Calculated properties

Calculations on ordered Mg<sub>0.75</sub>Zn<sub>0.25</sub>O (space group Pmm2) with vdW-DF-cx yield an average volume per atom of 11.5 Å^3/atom.
Calculations on GaB2N2P (space group P3m1) (at 5 GPa) with DFT (PBE) yield a calculated band gap of 0.54 eV.
With DFT (PBEsol), we obtain for La<sub>2</sub>V<sub>2</sub>O<sub>7</sub> (space group Fd-3m) a mass density of 6.036 g/cm^3, a mean NN distance of 2.027 Å, an a-axis lattice constant of 10.27 Å and an average La-site bond length (2 nearest neighbors) of 2.223 Å.
Measurements on Mg0.25Zn0.75S (alloy, P63mc) find a band gap of 3.95 eV (film, 300 K, optical transmission). With DFT (PBE), we obtain for ordered Mg<sub>0.25</sub>Zn<sub>0.75</sub>S (space group P3m1) (under biaxial strain of -1.5% in the (0001) plane) a calculated band gap of 2.38 eV.
Calculations on Hg3STe2 (space group P3m1) with DFT (PBEsol) (remark: without LO-TO splitting) yield a highest Γ-point phonon frequency of 232 1/cm.
With optB86b-vdW, we obtain for W<sub>2</sub>C (space group P-31m) (ε<sub>biax</sub> = -2.25% in the (0001) plane, all other strains zero) a density of electronic states g(E) within roughly 0.2 eV on either side of the Fermi level of 0.569 states/eV per atom, an E<sub>strain</sub> of 33.42 meV atom⁻¹ and an average in-plane stress (σ<sub>xx</sub> + σ<sub>yy</sub>)/2 (tensile > 0) of -19.74 GPa.
With PBE+D3(BJ), we obtain for NbSSe (space group P3m1) (under biaxial strain of +1.6% in the (0001) plane) (remark: doubtful) a density of electronic states g(E) within roughly 0.4 eV on either side of the Fermi level of 0.713 states/eV per atom.
Calculations on CoAg (space group P4/mmm) (on the lattice of CoPt) with SCAN yield a magnetic moment per atom of 0.94 μB per atom.
With DFT (PBE), we obtain for ordered Ba0.5Sr0.5HfO3 (space group P4/mmm) (at 5 GPa) an a-axis lattice constant of 4.137 Å, a lattice parameter c of 8.273 Å, a mass density of 7.952 g/cm^3 and a mean NN distance of 2.231 Å.
In the lab, ZnS (P63mc) shows a band gap of 3.91 eV (2H, 2 K, gap at Gamma). Calculations on wurtzite ZnS (space group P6<sub>3</sub>mc) (B4-type starting model) with GLLB-SC yield a calculated smallest direct gap of 3.852 eV.
Experimentally, unstrained Na3BiO4 (monoclinic, P2/c) has a band gap of 2.61 eV (powder). Calculations on Na<sub>3</sub>BiO<sub>4</sub> (space group Cmmm) (ε<sub>biax</sub> = -2.4% in the (001) plane, all other strains zero) with DFT (PBE) yield a calculated smallest direct gap of 1.000 eV.
With CHGNet 0.3.0+D3(BJ) (machine-learned potential), we obtain for NaKMnF<sub>4</sub> (space group I4mm) (remark: without LO-TO splitting) a highest Γ-point phonon frequency of 414 1/cm.
Calculations on NiV<sub>2</sub>S<sub>4</sub> (space group C2/m) with optB88-vdW yield an average volume per atom of 14.9 Å^3/atom.
With GW (G₀W₀@PBEsol), we obtain for KNbO<sub>3</sub> (space group Pm-3m) a calculated band gap of 2.59 eV.
With GFN1-xTB (tight binding), we obtain for WMo<sub>3</sub>S<sub>5</sub>Se<sub>3</sub> (space group Pm) (sheared by +6.75% between the [010] and [001] axes) (remark: doubtful: it relaxed to a cell whose proportions differ from the given one's by over 8%) a wavenumber of the lowest-lying optical phonon at the Brillouin zone centre (negative if imaginary) of 16.50 1/cm.
Calculations on NaSn2As2 (space group R-3m) (+2.4% uniaxial strain along [1-100]) with DFT-LDA yield a density of electronic states g(E) within roughly 0.2 eV on either side of the Fermi level of 0.289 states/eV per atom, an E<sub>strain</sub> of 2.613 meV atom⁻¹ and an applied uniaxial stress (σ > 0 for tension) of 1.280 GPa.
Calculations on Cu2H2OS (space group Pm) with MACE-MPA-0 (machine-learned potential) yield an average volume per atom of 12.0 Å^3/atom.
Calculations on ordered Ga<sub>0.75</sub>Al<sub>0.25</sub>N (space group R-3m) (under biaxial strain of +0.75% in the (0001) plane) with DFT (PBE) yield an average volume per atom of 9.5 Å^3/atom.
With DFT (PBEsol), we obtain for Hf<sub>4</sub>Co<sub>7</sub>Ge<sub>6</sub> (space group Im-3m) (pressurized to 7.5 GPa) (remark: doubtful: the average over energy may be far from the value at the Fermi level itself, and can even change the other way) a density of electronic states g(E) within roughly 0.4 eV on either side of the Fermi level of 0.428 states/eV per atom.
Calculations on ordered In<sub>0.8</sub>Al<sub>0.2</sub>N (space group I4/mmm) with SevenNet-0 (machine-learned potential) yield a second-order elastic constant C<sub>44</sub> of 92.30 GPa, a Poisson's ratio (Hill) of 0.308, an isotropic aggregate V<sub>P</sub> of 6.138 km/s, a polycrystalline shear wave velocity of 3.231 km/s and a Debye temperature Θ<sub>D</sub> from the average sound velocity of 465.5 K.
Calculations on Ba3SrBi2 (space group Immm) (-1.5% biaxial strain in the (010) plane) with DFT (PBE) yield a calculated band gap of 0.00 eV.
Calculations on TiNiGePb (space group Pmn2<sub>1</sub>) with MS2 yield a density of electronic states g(E) within roughly 0.2 eV on either side of the Fermi level of 0.389 states/eV per atom.
With rSCAN, we obtain for tetragonal GeO<sub>2</sub> (ε_[001] = +2%, uniaxial) an electron band mass of 0.24 m_e.
Calculations on In<sub>5</sub>GaN<sub>6</sub> (space group P3m1) (under biaxial strain of +3% in the (0001) plane) with GFN1-xTB (tight binding) yield an average volume per atom of 17.2 Å^3/atom.